Crystal & Space group & Case & Method & Remark & Highest-frequency Γ mode without LO–TO splitting [cm⁻¹] & lab value \\
\hline
InSc2YN4 & P4mm, No. 99 & -2.25% biaxial strain in the (001) plane & PBE & without LO-TO splitting & 579 & - \\
4H-Ge & - & +1.8% shear strain between [1-100] and [11-20] & GFN1-xTB (tight binding) & without LO-TO splitting & 229 & unstrained Ge (diamond type, Fd-3m): highest zone-centre phonon 301 cm⁻¹ (Raman scattering) \\
SnHf2O6 & Immm, No. 71 & - & SevenNet-0 (machine-learned potential) & without LO-TO splitting & 644 & - \\
ordered Cr3Ga0.5Al0.5 & Pm-3, No. 200 & - & MACE-MPA-0 (machine-learned potential) & without LO-TO splitting & 375 & - \\
Ca2TiSnO6 & Pmm2 & - & MACE-MPA-0 (machine-learned potential) & without LO-TO splitting & 744 & - \\
Ga2BP3 & P3m1, No. 156 & - & MACE-MPA-0 (machine-learned potential) & without LO-TO splitting & 557 & - \\
InIrP & F-43m, No. 216 & - & PET-MAD-S 1.6 (machine-learned potential) & without LO-TO splitting & 200 & - \\
NiCoRu2 & P4/mmm, No. 123 & - & PET-OMat-S (machine-learned potential) & without LO-TO splitting & 231 & - \\
AgAl3 & P4/mmm & - & r2SCAN & without LO-TO splitting & 309 & - \\
ordered W0.5Mo0.5 & Cmmm, No. 65 & +1.6% uniaxial strain along [001] & PET-OMat-S (machine-learned potential) & without LO-TO splitting & 232 & - \\
ordered Cd0.5Zn0.5Se0.5Te0.5 & P3m1, No. 156 & -0.5% biaxial strain in the (0001) plane & PBE & without LO-TO splitting & 196 & - \\
β-InSe & P63/mmc & at 1 GPa & PBE+D3(BJ) & without LO-TO splitting & 230 & InSe (P63/mmc) at ambient pressure: highest zone-centre phonon 226.7 cm⁻¹ (single crystal, Raman) \\